Formula	Space group	System	Functional	Remark	Result	expt.
GaCoF$_6$	R$\bar{3}$	-	DFT-r2SCAN	-	largest spin moment on one atom 3.218 μB	-
RbLiTeO4	I-4	-	r²SCAN+D3(BJ)-ATM	-	lowest optical phonon at the zone centre (negative if imaginary) 88.37 cm⁻¹; mean electronic relative permittivity 2.528; long-wavelength refractive index (mean over directions) 1.590; birefringence (extraordinary less ordinary index) 0.019	-
Ge$_2$Se$_3$S	Fmm2	-	DFT-HSE06	-	calculated band gap 0.00 eV	-
Cu$_3$AsS$_4$	I$\bar{4}$2m	-	PET-OMAD-S (machine-learned potential)	-	lowest optical phonon at the zone centre (negative if imaginary) 72.82 cm⁻¹; mean lattice thermal conductivity at 300 K 6.164 W/(m K); lattice thermal conductivity across the c axis at 300 K 6.415 W/(m K); lattice thermal conductivity along the c axis at 300 K 5.662 W/(m K); mean lattice thermal conductivity at 300 K with a single isotope of each element 6.212 W/(m K)	Cu3AsS4 (Pmn21): thermal conductivity 3.02 W/(m K) (300 K); Cu3AsS4 (phase not stated): thermal conductivity 3.02 W/(m K) (300 K)
ZrRhNiCu	Pmmm	-	DFT-HSE06	-	density of states within about 0.2 eV of the Fermi level 0.210 states/eV per atom; mean Fermi velocity 3.920 10⁵ m/s	-
Pd$_7$Pb	I4/mmm	-	GFN1-xTB (tight binding)	-	lowest optical phonon at the zone centre (negative if imaginary) 69.60 cm⁻¹	-
SbGaF$_6$	R$\bar{3}$	-	PET-MAD-S 1.6+D3(BJ) (machine-learned potential)	-	bulk modulus 26 GPa	-
HfZrMo$_2$	P4/mmm	-	DFT-HSE06	-	density of states within about 0.2 eV of the Fermi level 1.407 states/eV per atom; mean Fermi velocity 4.617 10⁵ m/s; elastic constant C11 173.8 GPa; elastic constant C12 155.4 GPa; elastic constant C13 160.9 GPa; elastic constant C33 169.6 GPa	-
SrLu2S2H4	I4/mmm	-	r²SCAN+D3(BJ)	-	volume 14.3 Å³ per atom	-
B2 AuMg	Pm-3m	+0.75% biaxial strain in the (001) plane	DFT-HSE06	doubtful: the k-mesh, or the interpolation on it, may be too coarse	volume 17.8 Å³ per atom	unstrained AuMg (Pm-3m): volume 17.31 Å³/atom (diffraction)
KNaZnTe2	I-4m2	-	DFT-PBEsol	-	elastic Debye temperature 147.9 K	-
Ba2PbSnSe3S	Pm	-	DFT-PBEsol	-	volume 30.7 Å³ per atom	-